With DFT-HSE06, we obtain for rhombohedral In$_6$WO$_{12}$ (R$\bar{3}$, #148) ((10$\bar{1}$0) biaxial strain, ε$_∥$ = +2.4%, ε$_⊥$ = 0) (remark: doubtful: two programs disagree under PBEsol) an elastic strain energy of 15.86 meV atom⁻¹.

With HISS+SOC, we obtain for orthorhombic ordered Sc$_3$Te$_{0.5}$Se$_{0.5}$ (Amm2, #38) a DOS near E$_F$ (about ±0.2 eV) of 0.775 states/eV per atom.

With HSE06+D3, we obtain for tetragonal CO$_2$ (carbon dioxide) (P4$_2$/mnm, #136) (pressure: 1 GPa) an electron band mass of 0.71 m_e.

With PBEsol+DMFT, we obtain for Hf2VAl (P4/mmm) a largest screened d-shell local moment in the paramagnetic phase of 1.276 μB, an instantaneous d-shell moment (maximum over sites) of 2.188 μB and a ratio of the quasiparticle effective mass to the band mass of 2.052.

Measurements on unstrained Ga2O3 (C2/m) find a volume of 10.44 Å³/atom (273 K, diffraction). Calculations on orthorhombic Ga$_2$O$_3$ (gallium(III) oxide) (Pnma, #62) (uniaxial strain ∥ [100]: +2.25%) with PET-OMat-S+D3(BJ) (machine-learned potential) yield a volume per atom of 12.0 Å³/atom.

With HSE06+D3, we obtain for monoclinic C$_3$H$_3$BrN$_2$O$_3$ (P2$_1$/m, #11) (remark: doubtful: two programs disagree under rVV10) a length of lattice vector b of 6.386 angstrom.

With DFT-r2SCAN, we obtain for rhombohedral BiTiF$_6$ (R$\bar{3}$, #148) (+1.5% [0001] uniaxial strain, lateral dimensions fixed) a magnetic moment of 0.12 μB/atom.

Calculations on monoclinic Ba$_2$Y$_2$O$_5$ (P2$_1$/c, #14) with DFT (LDA) yield an electron band mass of 0.48 m_e.

With DFT-r2SCAN, we obtain for Li₃LuAs₂ (P-3m1) an enthalpy of formation of -1.12 eV per atom.

Calculations on orthorhombic Fe$_5$Sn$_2$Si (Cmmm, #65) with DFT-HSE06 (remark: not the ground state) yield a DOS near E$_F$ (about ±0.4 eV) of 0.367 states/eV per atom, a spin polarisation near the Fermi level of -32.14 % and a largest single-site spin moment (m$_{max}$) of 3.055 μB.

Calculations on tetragonal InAl$_4$N$_4$As (I$\bar{4}$, #82) with DFT-PBEsol yield a static ε$_r$ of 11.6.

With MACE-MPA-0 (machine-learned potential), we obtain for rhombohedral LaLuP$_2$ (R$\bar{3}$m, #166) an enthalpy of formation of -1.57 eV per atom.

Experimentally, Y5Ge3 (P63/mcm) has a formation enthalpy of -718.4 kJ/mol (298.15 K). With DFT-PBEsol, we obtain for hexagonal Y$_5$Ge$_3$ (P6$_3$/mcm, #193) an enthalpy of formation of -0.89 eV per atom.

Calculations on LiTaS3 (Pnma) (+2% biaxial strain in the (010) plane) with PET-OMAD-S (machine-learned potential) yield an elastic strain energy of 4.107 meV atom⁻¹ and an average in-plane stress (σ$_{xx}$ + σ$_{yy}$)/2 (tensile > 0) of 1.901 GPa.

Calculations on MoPd2 (Immm) with DFT-HSE06 (remark: doubtful: it includes the strain energy of another functional's geometry) yield an enthalpy of formation of -0.11 eV per atom.

With RPA@r²SCAN, we obtain for tetragonal CoPtAs (P4/nmm, #129) an enthalpy of formation of -0.16 eV per atom.